Relaxed structures from a DFT study of interstitial Au in GeAsSe (Pnna)

They can include metastable forms and reference structures, such as a clean host or a free molecule. Learned potentials proposed many of the starting structures, and made any amorphous part.

A periodic cell (As16AuGe16Se16, charge +3), relaxed in r2SCAN+rVV10:
49
Lattice="10.1717 0 0 0 10.1885 0 0 0 11.9088" pbc="T T T"
Au 1.446 6.204 0.19
Se 0.31 8.365 1.245
Se 5.35 8.481 1.232
Se 2.165 1.416 1.309
Se 7.14 1.536 1.255
As 4.66 4.003 1.586
As 9.824 4.089 1.644
As 8.019 5.745 1.551
As 2.935 5.687 2.053
Ge 6.287 10.073 2.719
Ge 1.313 9.975 2.781
Ge 8.631 2.353 2.934
Ge 3.529 2.348 3.021
Ge 9.045 7.417 2.999
Ge 4.095 7.588 3.035
Ge 6.35 4.894 3.168
Ge 1.11 4.846 3.478
As 9.735 0.656 4.31
As 7.926 9.14 4.319
As 4.683 0.726 4.433
As 2.919 9.165 4.468
Se 5.513 6.564 4.622
Se 7.291 3.337 4.661
Se 2.151 3.221 4.789
Se 0.27 6.614 4.758
Se 3.045 6.87 7.087
Se 7.908 6.724 7.219
Se 9.883 3.517 7.259
Se 4.701 3.564 7.304
As 0.441 9.604 7.405
As 5.572 9.406 7.542
As 7.276 1.02 7.551
As 2.263 1.07 7.564
Ge 8.704 5.038 8.61
Ge 4.001 5.366 8.625
Ge 1.594 7.9 8.67
Ge 1.056 2.625 9.028
Ge 6.103 2.62 9.012
Ge 6.666 7.747 8.979
Ge 3.892 0.066 9.146
Ge 8.95 0.149 9.142
As 0.353 6.174 9.857
As 2.134 4.589 10.134
As 7.21 4.315 10.408
As 5.514 6.097 10.392
Se 2.892 8.612 10.527
Se 8.149 8.657 10.597
Se 4.676 1.678 10.668
Se 9.799 1.74 10.69

A periodic cell (As16AuGe16Se16, charge +1), relaxed in r2SCAN+rVV10:
49
Lattice="10.1717 0 0 0 10.1885 0 0 0 11.9088" pbc="T T T"
Au 1.351 3.301 0.406
Se 2.575 1.285 1.331
Se 5.519 8.55 1.333
Se 7.278 1.617 1.367
Se 0.423 8.545 1.385
As 4.71 4.23 1.629
As 2.925 5.922 1.636
As 8.08 5.952 1.604
As 9.802 4.243 1.902
Ge 6.395 10.162 2.828
Ge 1.31 10.148 2.875
Ge 4.061 7.643 2.995
Ge 3.713 2.525 3.085
Ge 8.613 2.517 3.116
Ge 9.172 7.623 3.057
Ge 6.372 5.115 3.214
Ge 1.352 5.145 3.385
As 8.045 9.292 4.447
As 4.752 0.817 4.497
As 9.796 0.87 4.466
As 2.967 9.268 4.478
Se 2.168 3.362 4.689
Se 7.192 3.506 4.741
Se 5.465 6.715 4.683
Se 0.384 6.743 4.808
Se 9.76 3.567 7.137
Se 7.887 6.738 7.23
Se 4.75 3.524 7.26
Se 2.985 6.746 7.274
As 0.435 9.362 7.444
As 2.189 0.928 7.453
As 7.224 0.882 7.48
As 5.465 9.323 7.539
Ge 3.911 5.145 8.732
Ge 8.865 5.147 8.653
Ge 0.979 2.582 8.782
Ge 6.172 2.566 8.931
Ge 1.513 7.712 8.887
Ge 6.572 7.673 8.983
Ge 3.803 0.064 9.126
Ge 8.904 10.181 9.051
As 2.034 4.307 10.153
As 0.344 6.053 10.241
As 7.284 4.247 10.341
As 5.513 5.959 10.396
Se 9.748 1.682 10.489
Se 4.738 1.655 10.598
Se 8.056 8.611 10.597
Se 2.862 8.668 10.6

A periodic cell (As16AuGe16Se16, charge -1), relaxed in r2SCAN+rVV10 with forces of up to 0.15 eV/Å left:
49
Lattice="10.1717 0 0 0 10.1885 0 0 0 11.9088" pbc="T T T"
Au 3.73 0.083 0.886
Se 1.888 1.668 1.312
As 4.63 4.373 1.329
Se 0.349 8.601 1.394
Se 7.164 1.545 1.496
As 2.869 6.054 1.504
Se 5.49 8.634 1.454
As 9.785 4.139 1.646
As 8.114 5.902 1.556
Ge 1.211 0.014 2.925
Ge 3.818 2.45 2.873
Ge 6.277 5.079 3.014
Ge 9.142 7.581 3.037
Ge 6.319 0.014 3.134
Ge 8.616 2.535 3.096
Ge 3.938 7.624 3.053
Ge 1.339 5.052 3.172
As 9.739 0.89 4.543
As 8.074 9.223 4.534
As 2.858 9.259 4.527
Se 2.351 3.484 4.579
Se 7.146 3.567 4.649
Se 5.441 6.645 4.599
Se 0.368 6.594 4.686
As 4.628 0.753 4.806
As 5.573 9.4 7.22
Se 4.763 3.573 7.32
Se 9.828 3.592 7.296
Se 2.961 6.583 7.288
As 7.325 0.931 7.442
Se 7.908 6.694 7.352
As 2.098 0.924 7.456
As 0.398 9.291 7.455
Ge 8.863 5.139 8.809
Ge 3.892 0.012 8.869
Ge 1.037 2.574 8.942
Ge 6.232 2.57 8.901
Ge 3.869 5.087 8.911
Ge 1.526 7.63 8.86
Ge 6.429 7.712 9.022
Ge 8.908 10.149 9.084
As 2.083 4.247 10.417
As 7.283 4.168 10.446
As 0.399 6.041 10.352
Se 3.06 8.586 10.428
Se 4.732 1.563 10.467
Se 9.793 1.576 10.571
As 5.539 5.889 10.552
Se 8.089 8.575 10.619

A periodic cell (As16AuGe16Se16, net moment 1 μB), relaxed in r2SCAN+rVV10 with forces of up to 0.13 eV/Å left:
49
Lattice="10.1717 0 0 0 10.1885 0 0 0 11.9088" pbc="T T T"
Au 1.361 3.274 0.41
Se 2.597 1.257 1.327
Se 7.242 1.593 1.367
Se 0.397 8.526 1.397
Se 5.495 8.523 1.372
As 4.69 4.215 1.65
As 2.891 5.888 1.616
As 8.006 5.999 1.663
As 9.738 4.272 1.809
Ge 1.31 10.135 2.878
Ge 6.375 10.148 2.852
Ge 4.004 7.617 3.018
Ge 3.695 2.497 3.078
Ge 8.605 2.538 3.076
Ge 9.146 7.644 3.081
Ge 1.29 5.114 3.33
Ge 6.321 5.123 3.257
As 4.733 0.805 4.518
As 9.782 0.895 4.453
As 2.946 9.256 4.515
As 8.044 9.326 4.475
Se 2.136 3.359 4.662
Se 7.188 3.484 4.733
Se 5.379 6.701 4.737
Se 0.384 6.727 4.792
Se 9.755 3.545 7.15
Se 4.828 3.527 7.208
Se 7.924 6.748 7.237
Se 3.031 6.83 7.195
As 2.184 0.923 7.452
As 7.262 0.879 7.52
As 5.503 9.334 7.549
As 0.431 9.361 7.453
Ge 8.893 5.149 8.664
Ge 3.931 5.172 8.65
Ge 1.008 2.595 8.796
Ge 6.196 2.589 8.928
Ge 1.544 7.695 8.851
Ge 6.604 7.681 8.992
Ge 3.816 0.069 9.115
Ge 8.936 10.183 9.101
As 2.102 4.301 10.163
As 0.396 6.036 10.232
As 7.303 4.276 10.349
As 5.529 5.971 10.358
Se 9.799 1.7 10.521
Se 4.727 1.685 10.579
Se 8.082 8.589 10.624
Se 2.878 8.661 10.581

A periodic cell (As16AuGe16Se16, charge +2, net moment 1 μB), relaxed in r2SCAN+rVV10:
49
Lattice="10.1717 0 0 0 10.1885 0 0 0 11.9088" pbc="T T T"
Au 1.431 6.29 0.22
Se 2.171 1.484 1.349
Se 7.177 1.548 1.272
Se 0.269 8.516 1.291
Se 5.368 8.505 1.275
As 4.661 4.074 1.617
As 9.834 4.117 1.64
As 8.048 5.801 1.559
As 2.939 5.753 2.044
Ge 1.281 10.07 2.831
Ge 6.305 10.109 2.751
Ge 8.635 2.406 2.956
Ge 9.053 7.497 3.008
Ge 3.543 2.413 3.055
Ge 4.102 7.615 3.071
Ge 6.37 4.961 3.174
Ge 1.13 4.894 3.464
As 9.713 0.73 4.381
As 4.686 0.763 4.447
As 7.93 9.188 4.375
As 2.913 9.206 4.475
Se 7.275 3.384 4.664
Se 5.54 6.609 4.656
Se 0.288 6.663 4.747
Se 2.151 3.279 4.811
Se 3.063 6.79 7.087
Se 9.795 3.498 7.204
Se 7.901 6.71 7.224
Se 4.778 3.517 7.27
As 0.432 9.486 7.372
As 2.238 0.989 7.469
As 7.279 0.964 7.545
As 5.551 9.378 7.532
Ge 8.721 5.036 8.622
Ge 3.931 5.231 8.634
Ge 1.591 7.791 8.654
Ge 1.055 2.588 8.892
Ge 6.134 2.58 9.006
Ge 6.622 7.708 8.972
Ge 3.85 0.059 9.108
Ge 8.964 0.06 9.107
As 0.408 6.065 9.885
As 2.156 4.403 10.164
As 7.212 4.294 10.407
As 5.475 6.038 10.364
Se 2.86 8.603 10.495
Se 4.674 1.647 10.642
Se 9.858 1.667 10.6
Se 8.117 8.611 10.587

A periodic cell (As16AuGe16Se16, charge -2, net moment 1 μB), relaxed in r2SCAN+rVV10 with forces of up to 0.11 eV/Å left:
49
Lattice="10.1717 0 0 0 10.1885 0 0 0 11.9088" pbc="T T T"
Au 3.635 0.072 0.875
Se 1.859 1.72 1.303
As 4.619 4.368 1.314
Se 0.362 8.663 1.417
Se 7.073 1.573 1.462
As 9.705 4.263 1.477
As 8.04 6.032 1.492
As 2.868 6.076 1.482
Se 5.436 8.659 1.468
Ge 3.796 2.456 2.853
Ge 1.195 0.074 2.982
Ge 8.669 2.543 2.982
Ge 6.288 5.103 2.979
Ge 9.122 7.628 3.017
Ge 6.308 0.04 3.13
Ge 1.27 5.046 3.062
Ge 3.907 7.636 3.075
Se 2.275 3.499 4.521
As 9.67 0.878 4.604
Se 7.207 3.603 4.576
Se 0.342 6.566 4.63
Se 5.419 6.628 4.591
As 8.041 9.216 4.551
As 2.836 9.268 4.568
As 4.611 0.773 4.801
As 5.6 9.387 7.207
Se 4.779 3.597 7.342
Se 9.881 3.615 7.335
As 2.133 0.929 7.433
As 7.348 0.922 7.414
Se 2.951 6.556 7.374
Se 7.965 6.66 7.394
As 0.456 9.298 7.413
Ge 6.259 2.551 8.882
Ge 8.922 5.128 8.891
Ge 3.909 10.166 8.859
Ge 1.065 2.534 8.963
Ge 3.882 5.067 8.982
Ge 1.486 7.615 8.956
Ge 6.454 7.691 9.042
Ge 8.927 10.109 9.038
Se 4.798 1.51 10.453
As 7.304 4.12 10.458
As 2.13 4.156 10.485
As 0.442 5.953 10.497
Se 3.131 8.561 10.465
Se 9.793 1.523 10.558
As 5.58 5.865 10.602
Se 8.126 8.56 10.631

A periodic cell (As16AuGe16Se16, charge +3), relaxed in r2SCAN+rVV10 with forces of up to 0.19 eV/Å left:
49
Lattice="10.1717 0 0 0 10.1885 0 0 0 11.9088" pbc="T T T"
Se 2.096 1.466 1.04
Se 7.287 1.352 1.168
As 4.734 4.091 1.337
As 3.007 5.857 1.277
Se 0.295 8.43 1.262
Se 5.819 8.177 1.379
As 9.611 4.267 1.476
Ge 1.266 10.13 2.62
Ge 3.564 2.36 2.671
Ge 8.695 2.35 2.752
As 8.136 5.707 2.773
Ge 4.066 7.469 2.828
Ge 6.458 9.996 2.763
Ge 1.378 4.963 2.894
Ge 9.255 7.817 3.164
Ge 5.916 4.806 3.323
As 4.683 0.779 4.213
As 2.937 9.194 4.184
As 9.904 0.938 4.339
Se 2.206 3.346 4.391
Se 7.135 3.137 4.607
As 8.103 9.416 4.553
Se 0.635 6.566 4.654
Se 5.037 6.395 4.754
Au 8.936 4.868 5.014
Se 9.5 3.542 7.227
Se 4.689 3.623 7.271
Se 7.867 6.81 7.252
Se 2.871 6.878 7.293
As 2.108 0.954 7.405
As 0.335 9.402 7.435
As 7.112 0.992 7.517
As 5.374 9.419 7.513
Ge 3.773 5.245 8.722
Ge 1.066 2.672 8.791
Ge 8.761 5.237 8.763
Ge 1.412 7.789 8.933
Ge 8.84 0.114 9.024
Ge 6.058 2.672 8.975
Ge 6.486 7.795 8.96
Ge 3.709 0.131 9.117
As 2.059 4.348 10.252
As 0.319 6.067 10.284
Se 9.741 1.81 10.418
As 7.131 4.386 10.392
As 5.388 6.114 10.359
Se 4.615 1.721 10.608
Se 7.988 8.716 10.554
Se 2.774 8.757 10.62

A periodic cell (As16AuGe16Se16, charge +2, net moment 1 μB), relaxed in r2SCAN+rVV10 with forces of up to 0.12 eV/Å left:
49
Lattice="10.1717 0 0 0 10.1885 0 0 0 11.9088" pbc="T T T"
Se 7.269 1.621 1.246
Se 0.371 8.65 1.248
Se 2.199 1.656 1.305
Se 5.49 8.588 1.26
As 8.038 6.017 1.508
As 4.7 4.246 1.593
As 2.956 5.976 1.582
As 9.795 4.336 1.816
Ge 6.351 0.033 2.745
Ge 1.266 0.027 2.772
Ge 4.072 7.685 2.942
Ge 9.134 7.714 2.922
Ge 8.663 2.499 2.951
Ge 3.595 2.598 3.015
Ge 6.381 5.151 3.153
Ge 1.362 5.221 3.322
As 4.705 0.902 4.385
As 9.78 0.894 4.398
As 2.948 9.335 4.351
As 8.002 9.345 4.365
Se 7.348 3.561 4.61
Se 5.469 6.745 4.634
Se 2.206 3.537 4.716
Se 0.326 6.824 4.679
Se 4.968 3.659 7.008
As 1.956 0.655 7.236
Se 9.808 3.672 7.271
Se 2.688 6.584 7.266
Se 7.972 6.721 7.36
As 5.463 9.304 7.396
As 7.219 0.876 7.454
As 0.222 9.071 7.501
Ge 3.991 5.131 8.537
Ge 0.978 2.337 8.673
Ge 6.168 2.644 8.771
Ge 8.858 5.146 8.896
Ge 3.66 10.142 8.851
Ge 6.515 7.713 8.959
Ge 1.42 7.569 9.058
Ge 8.831 10.159 9.09
As 2.643 3.599 9.937
Se 4.37 1.818 10.316
As 5.394 6.014 10.331
As 7.114 4.23 10.392
Se 9.823 1.588 10.498
Se 2.937 8.652 10.534
As 0.071 6.225 10.586
Se 7.766 8.791 10.665
Au 1.116 4.152 11.747

A periodic cell (As16AuGe16Se16, charge +1), relaxed in r2SCAN+rVV10:
49
Lattice="10.1717 0 0 0 10.1885 0 0 0 11.9088" pbc="T T T"
Se 5.474 8.536 1.147
Se 0.332 8.59 1.221
Se 2.067 1.579 1.266
Se 7.21 1.704 1.345
As 3.002 5.877 1.441
As 8.099 5.911 1.44
As 4.74 4.134 1.501
As 9.87 4.186 1.476
Ge 6.402 10.103 2.645
Ge 4.065 7.592 2.832
Ge 1.23 10.135 2.753
Ge 3.522 2.524 2.885
Ge 8.78 2.538 2.924
Ge 9.136 7.6 2.889
Ge 1.334 5.089 3.093
Ge 6.399 5.113 3.05
As 4.631 0.752 4.127
As 2.883 9.162 4.332
As 7.984 9.243 4.329
As 9.742 0.814 4.377
Se 5.474 6.698 4.537
Se 2.222 3.508 4.615
Se 7.657 3.843 4.646
Se 0.43 6.714 4.565
Au 6.262 1.949 5.511
Se 9.815 3.548 7.228
Se 2.886 6.714 7.296
Se 7.861 6.667 7.259
Se 4.61 3.46 7.38
As 2.127 0.924 7.546
As 0.378 9.35 7.466
As 5.349 9.26 7.605
As 7.048 0.846 7.666
Ge 8.809 5.075 8.719
Ge 3.722 5.127 8.83
Ge 0.985 2.592 8.944
Ge 1.405 7.651 8.92
Ge 6.515 7.614 8.983
Ge 5.998 2.541 9.095
Ge 8.896 10.171 9.092
Ge 3.7 10.182 9.212
As 0.266 5.995 10.323
As 7.179 4.235 10.405
As 2.014 4.277 10.411
As 5.421 5.96 10.41
Se 9.656 1.665 10.551
Se 2.746 8.589 10.649
Se 7.97 8.611 10.592
Se 4.584 1.579 10.733

A periodic cell (As16AuGe16Se16, charge +1), relaxed in r2SCAN+rVV10 with forces of up to 0.16 eV/Å left:
49
Lattice="10.1717 0 0 0 10.1885 0 0 0 11.9088" pbc="T T T"
Se 5.468 8.571 1.213
Se 2.073 1.624 1.318
Se 0.334 8.64 1.262
Se 7.186 1.743 1.415
As 9.851 4.231 1.536
As 3.004 5.917 1.5
As 8.087 5.967 1.493
As 4.751 4.182 1.563
Ge 6.394 10.13 2.72
Ge 1.221 0 2.803
Ge 3.524 2.566 2.941
Ge 4.056 7.632 2.896
Ge 9.142 7.653 2.932
Ge 8.772 2.574 2.986
Ge 1.327 5.131 3.142
Ge 6.405 5.172 3.118
As 4.611 0.775 4.183
As 2.862 9.204 4.394
As 8 9.293 4.387
As 9.752 0.87 4.451
Se 5.467 6.746 4.605
Se 0.427 6.761 4.61
Se 2.224 3.554 4.668
Se 7.689 3.918 4.709
Au 6.178 2.116 5.502
Se 9.816 3.526 7.303
Se 2.863 6.678 7.309
Se 7.905 6.679 7.277
Se 4.562 3.446 7.452
As 0.385 9.368 7.496
As 2.137 0.941 7.589
As 5.396 9.319 7.572
As 7.112 0.907 7.656
Ge 8.824 5.093 8.762
Ge 3.72 5.152 8.887
Ge 1.422 7.667 8.936
Ge 1 2.592 9.021
Ge 6.528 7.652 8.961
Ge 8.903 0.005 9.126
Ge 6.021 2.552 9.13
Ge 3.752 0.007 9.216
As 7.165 4.283 10.427
As 0.272 6.036 10.363
As 5.428 6.026 10.425
As 2.013 4.311 10.464
Se 9.681 1.652 10.624
Se 2.811 8.583 10.641
Se 7.967 8.62 10.599
Se 4.642 1.557 10.776

A periodic cell (As16AuGe16Se16, net moment 1 μB), relaxed in r2SCAN+rVV10 with forces of up to 0.14 eV/Å left:
49
Lattice="10.1717 0 0 0 10.1885 0 0 0 11.9088" pbc="T T T"
Se 2.168 1.612 1.341
Se 7.289 1.56 1.324
Se 0.438 8.609 1.302
Se 5.508 8.631 1.292
As 4.712 4.234 1.424
As 8.156 5.916 1.464
As 2.974 5.964 1.482
As 9.877 4.163 1.554
Ge 1.321 10.186 2.829
Ge 9.183 7.619 2.929
Ge 4.038 7.669 2.893
Ge 6.386 10.179 2.852
Ge 3.696 2.533 2.954
Ge 8.741 2.503 2.951
Ge 6.397 5.095 2.996
Ge 1.358 5.079 3.14
As 9.787 0.842 4.421
As 8.061 9.243 4.407
As 2.965 9.261 4.428
As 4.701 0.828 4.476
Se 7.267 3.519 4.549
Se 5.526 6.706 4.513
Se 2.308 3.544 4.645
Se 0.398 6.656 4.616
Au 6.364 5.147 6.806
Se 4.657 3.481 7.415
Se 9.856 3.608 7.368
Se 2.924 6.646 7.359
Se 8.083 6.808 7.414
As 5.562 9.451 7.427
As 2.172 0.976 7.544
As 7.309 0.988 7.529
As 0.452 9.374 7.574
Ge 8.947 5.137 8.926
Ge 1.069 2.606 9.036
Ge 3.817 5.152 8.972
Ge 1.545 7.69 9
Ge 3.868 0.03 9.074
Ge 6.205 2.545 9.076
Ge 6.49 7.769 9.086
Ge 8.923 0.061 9.165
As 7.261 4.248 10.506
As 2.106 4.282 10.521
As 0.425 6.071 10.476
Se 4.687 1.613 10.639
As 5.514 5.95 10.562
Se 3.019 8.624 10.614
Se 9.82 1.643 10.681
Se 8.061 8.666 10.676

A periodic cell (As16AuGe16Se16, net moment 1 μB), relaxed in r2SCAN+rVV10:
49
Lattice="10.1717 0 0 0 10.1885 0 0 0 11.9088" pbc="T T T"
Se 7.218 1.724 1.244
Se 0.434 8.617 1.235
Se 5.424 8.601 1.207
Se 2.222 1.633 1.316
As 9.839 4.217 1.524
As 3.004 5.92 1.536
As 8.085 5.941 1.49
As 4.744 4.198 1.571
Ge 6.321 0.045 2.679
Ge 1.303 0.02 2.76
Ge 8.689 2.574 2.919
Ge 4.055 7.662 2.907
Ge 9.174 7.662 2.873
Ge 3.628 2.55 3.013
Ge 1.317 5.091 3.129
Ge 6.408 5.128 3.131
As 9.799 0.925 4.347
As 8.07 9.376 4.275
As 4.707 0.852 4.416
As 2.943 9.301 4.373
Se 7.337 3.555 4.625
Se 0.404 6.729 4.578
Se 5.48 6.743 4.586
Se 2.211 3.534 4.66
Au 8.785 8.229 6.389
Se 7.581 6.232 7.325
Se 2.904 6.606 7.285
Se 4.756 3.442 7.364
Se 9.786 3.431 7.395
As 5.528 9.301 7.534
As 7.285 0.855 7.568
As 2.258 0.999 7.572
As 0.513 9.353 7.6
Ge 3.802 5.045 8.82
Ge 8.863 4.998 8.907
Ge 1.55 7.617 8.965
Ge 6.494 7.598 9.018
Ge 1.065 2.528 9.067
Ge 6.176 2.517 9.067
Ge 3.865 10.184 9.149
Ge 8.95 10.182 9.168
As 2.122 4.248 10.446
As 0.39 5.986 10.396
As 5.407 5.952 10.469
Se 8.107 8.453 10.546
As 7.178 4.224 10.551
Se 2.991 8.549 10.613
Se 4.73 1.549 10.696
Se 9.844 1.547 10.727

A periodic cell (As16AuGe16Se16, charge -1), relaxed in r2SCAN+rVV10 with forces of up to 0.14 eV/Å left:
49
Lattice="10.1717 0 0 0 10.1885 0 0 0 11.9088" pbc="T T T"
As 9.699 4.313 1.196
Se 7.203 1.524 1.295
Se 0.329 8.604 1.325
Se 5.396 8.597 1.255
Se 1.98 1.51 1.392
As 3.01 5.906 1.371
As 7.923 5.973 1.383
As 4.641 4.064 1.455
Ge 1.223 5.047 2.828
Ge 6.316 10.151 2.794
Ge 8.884 2.413 2.86
Ge 3.485 2.477 2.948
Ge 4.016 7.57 2.882
Ge 8.989 7.621 2.853
Ge 6.318 4.994 2.987
Ge 1.129 10.124 2.979
As 4.62 0.844 4.399
As 7.888 9.139 4.426
As 2.935 9.198 4.391
Se 7.156 3.35 4.52
Se 2.079 3.578 4.516
Se 5.39 6.532 4.529
Se 0.407 6.671 4.459
As 9.63 0.653 4.683
Au 8.856 5.01 5.101
Se 4.682 3.58 7.32
Se 2.751 6.666 7.315
As 0.429 9.4 7.288
Se 8.078 6.64 7.433
As 7.169 0.947 7.487
As 2.158 0.956 7.471
Se 9.768 3.535 7.465
As 5.475 9.308 7.46
Ge 3.708 5.145 8.808
Ge 8.921 0.012 8.953
Ge 1.088 2.515 9.032
Ge 6.067 2.575 8.975
Ge 1.267 7.674 9.012
Ge 6.553 7.684 8.952
Ge 8.901 5.081 9.057
Ge 3.775 10.156 9.066
As 5.384 6.065 10.374
As 2.175 4.159 10.482
As 7.055 4.262 10.478
Se 8.011 8.67 10.541
Se 4.67 1.545 10.594
Se 9.781 1.51 10.587
Se 2.94 8.575 10.576
As 0.415 5.86 10.684

A periodic cell (As16AuGe16Se16, charge -1), relaxed in r2SCAN+rVV10 with forces of up to 0.10 eV/Å left:
49
Lattice="10.1717 0 0 0 10.1885 0 0 0 11.9088" pbc="T T T"
Au 1.337 3.142 0.376
Se 2.607 1.238 1.349
As 4.601 4.364 1.274
Se 0.337 8.671 1.337
Se 7.122 1.537 1.446
Se 5.494 8.59 1.395
As 2.825 6.029 1.481
As 8.103 5.989 1.462
As 9.755 4.195 1.782
Ge 6.279 5.129 2.924
Ge 3.968 7.623 2.947
Ge 1.299 10.184 2.889
Ge 9.149 7.636 2.988
Ge 6.291 10.126 3.037
Ge 3.969 2.532 3.055
Ge 8.545 2.52 3.064
Ge 1.355 5.085 3.233
As 9.773 0.932 4.451
As 2.869 9.159 4.499
As 8.084 9.262 4.484
Se 2.188 3.363 4.564
Se 7.093 3.597 4.586
Se 5.379 6.588 4.556
Se 0.352 6.662 4.678
As 4.634 0.658 4.763
Se 9.671 3.643 7.158
As 5.51 9.383 7.25
Se 4.767 3.558 7.344
Se 3.043 6.629 7.32
Se 7.724 6.719 7.304
As 0.413 9.301 7.349
As 2.11 0.939 7.368
As 7.256 0.915 7.423
Ge 0.92 2.591 8.728
Ge 8.759 5.187 8.719
Ge 1.533 7.699 8.815
Ge 3.843 0.052 8.899
Ge 6.209 2.532 8.948
Ge 3.937 5.107 8.924
Ge 8.898 10.109 8.983
Ge 6.354 7.744 9.089
As 1.932 4.295 10.164
As 0.312 6.118 10.23
Se 9.768 1.603 10.435
As 7.292 4.16 10.434
Se 4.752 1.526 10.523
Se 2.918 8.695 10.46
Se 8.153 8.574 10.584
As 5.508 5.848 10.669

A periodic cell (As16AuGe16Se16, charge -2, net moment 1 μB), relaxed in r2SCAN+rVV10 with forces of up to 0.11 eV/Å left:
49
Lattice="10.1717 0 0 0 10.1885 0 0 0 11.9088" pbc="T T T"
As 4.575 4.359 1.198
Se 7.127 1.543 1.347
As 2.859 6.109 1.35
Se 5.409 8.702 1.339
Se 1.771 1.738 1.445
As 9.675 4.261 1.37
As 7.996 6.04 1.399
Se 0.275 8.695 1.399
Ge 3.787 2.483 2.793
Ge 8.659 2.537 2.918
Ge 1.257 5.078 2.929
Ge 6.241 5.104 2.872
Ge 3.938 7.678 2.894
Ge 1.125 0.022 3.035
Ge 6.268 0.02 2.965
Ge 9.045 7.602 2.972
Se 2.267 3.547 4.414
Se 7.154 3.608 4.473
Se 0.312 6.54 4.54
Se 5.338 6.598 4.484
As 2.868 9.224 4.475
As 7.936 9.194 4.466
As 9.585 0.85 4.605
As 4.604 0.774 4.666
As 5.67 9.411 7.043
As 2.142 0.984 7.325
As 7.367 1 7.311
Se 4.79 3.638 7.263
Se 9.906 3.641 7.27
Se 2.922 6.601 7.336
Se 8.016 6.639 7.327
As 0.459 9.363 7.265
Ge 3.974 0.006 8.655
Ge 6.248 2.573 8.813
Ge 1.087 2.551 8.895
Ge 3.878 5.089 8.907
Ge 8.947 5.119 8.862
Ge 1.394 7.64 8.889
Ge 6.484 7.699 8.932
Ge 8.936 10.149 8.909
Se 4.808 1.473 10.35
Se 3.269 8.501 10.268
As 2.173 4.133 10.432
As 7.297 4.118 10.403
Se 9.782 1.547 10.462
As 0.469 5.907 10.49
As 5.597 5.874 10.514
Se 8.154 8.596 10.506
Au 2.483 0.047 11.769

A periodic cell (As16AuGe16Se16, charge +1), relaxed in r2SCAN+rVV10 with forces of up to 0.12 eV/Å left:
49
Lattice="10.1717 0 0 0 10.1885 0 0 0 11.9088" pbc="T T T"
Se 7.209 1.507 1.25
Se 0.392 8.54 1.24
Se 2.111 1.57 1.278
Se 5.46 8.495 1.262
As 2.937 5.903 1.442
As 4.647 4.14 1.464
As 9.769 4.139 1.502
As 8.023 5.878 1.461
Ge 9.073 7.627 2.839
Ge 1.245 10.143 2.754
Ge 6.318 10.11 2.754
Ge 8.663 2.433 2.874
Ge 3.557 2.491 2.929
Ge 4.008 7.571 2.905
Ge 6.286 5.066 3.034
Ge 1.297 5.014 3.058
As 4.64 0.804 4.358
As 9.726 0.801 4.367
As 2.898 9.229 4.351
As 7.979 9.224 4.36
Se 7.149 3.388 4.55
Se 0.418 6.714 4.542
Se 2.187 3.484 4.614
Se 5.402 6.605 4.588
Au 8.854 5.074 5.153
Se 4.687 3.504 7.272
Se 2.788 6.653 7.251
Se 9.715 3.452 7.379
Se 7.972 6.715 7.369
As 2.094 0.893 7.52
As 7.188 0.917 7.545
As 5.447 9.337 7.512
As 0.343 9.324 7.554
Ge 3.742 5.094 8.737
Ge 8.83 5.085 8.859
Ge 1.023 2.515 9.022
Ge 6.06 2.565 8.982
Ge 1.432 7.629 8.954
Ge 6.492 7.687 8.994
Ge 3.755 10.186 9.111
Ge 8.834 0.013 9.155
As 2.097 4.244 10.387
As 7.106 4.264 10.425
As 0.349 5.969 10.406
As 5.367 5.998 10.357
Se 4.62 1.602 10.613
Se 2.886 8.566 10.589
Se 9.741 1.59 10.663
Se 7.909 8.63 10.653

A periodic cell (As16AuGe16Se16, charge -1), relaxed in r2SCAN+rVV10 with forces of up to 0.11 eV/Å left:
49
Lattice="10.1717 0 0 0 10.1885 0 0 0 11.9088" pbc="T T T"
As 4.565 4.364 1.203
Se 5.409 8.675 1.343
Se 7.187 1.508 1.375
Se 1.803 1.698 1.426
As 2.824 6.083 1.396
Se 0.293 8.63 1.406
As 9.719 4.166 1.539
As 8.047 5.944 1.46
Ge 3.825 2.453 2.784
Ge 6.215 5.087 2.897
Ge 3.933 7.665 2.909
Ge 8.578 2.537 3
Ge 9.07 7.557 3.009
Ge 1.15 10.181 2.989
Ge 6.275 10.169 2.967
Ge 1.301 5.047 3.052
As 9.613 0.876 4.516
Se 2.336 3.478 4.46
Se 7.076 3.569 4.529
Se 5.362 6.614 4.497
As 2.866 9.223 4.48
As 7.963 9.192 4.467
Se 0.336 6.546 4.614
As 4.622 0.754 4.664
As 5.67 9.443 7.044
Se 9.865 3.646 7.203
Se 3.012 6.593 7.226
As 2.119 0.994 7.335
As 7.384 1.009 7.343
Se 4.78 3.595 7.259
Se 7.913 6.704 7.271
As 0.435 9.342 7.38
Ge 3.979 0.054 8.645
Ge 8.881 5.162 8.735
Ge 1.499 7.61 8.74
Ge 6.251 2.581 8.834
Ge 1.056 2.615 8.859
Ge 3.914 5.101 8.873
Ge 6.453 7.746 8.957
Ge 8.918 10.184 8.995
Se 3.241 8.492 10.195
As 0.408 6.059 10.302
Se 4.788 1.492 10.364
As 7.321 4.161 10.376
As 2.103 4.267 10.358
Se 9.786 1.625 10.477
As 5.593 5.884 10.517
Se 8.141 8.61 10.545
Au 2.45 10.185 11.732
